We ran DFT-r2SCAN on SrRhAl₃ (space group P4/nmm, tetragonal) and found that its average volume per atom is 20.7 Å^3/atom. We ran DFT-r2SCAN on Ti3Ga (space group Pmmn) and found that its average volume per atom is 16.3 Å^3/atom. In the lab, Ti3Ga (P63/mmc) shows a volume of 16.54 Å³/atom (diffraction). We ran r2SCAN+rVV10 on C₁₈H₁₅ISn (space group P1̄, triclinic) and found that its average volume per atom is 11.5 Å^3/atom. When K₃ThF₈ (space group Pm3̄m, cubic) is calculated with DFT-r2SCAN, the average volume per atom is 18.1 Å^3/atom. We ran r2SCAN+rVV10 on CsCl-type cerium monotelluride and found that its average volume per atom is 29.5 Å^3/atom. Measurements on CeTe (Fm-3m) find a volume of 31.95 Å³/atom (diffraction). When TaMo₆ (space group R3̄, rhombohedral) is calculated with DFT-r2SCAN, the average volume per atom is 15.9 Å^3/atom. We ran r2SCAN+U on LiAlVF6 (space group P-31c) and found that its average volume per atom is 10.8 Å^3/atom. We ran r2SCAN+rVV10 on Zr₂Te₂Se (space group P3̄m1, trigonal) and found that its average volume per atom is 26.7 Å^3/atom.